Simulation summary

DFT (PBE) run on cattierite (CoS2), under an applied pressure of 3 GPa finished: electronic density of states near the Fermi level (within about 0.4 eV) = 0.573 states/eV per atom, spin polarisation of the electronic states near the Fermi level = 21.33 %, maximum site-projected spin moment = 0.655 μB; vs experiment: CoS2 (Pa-3) at ambient pressure: ordered moment = 0.85 μB (for Co, neutron diffraction)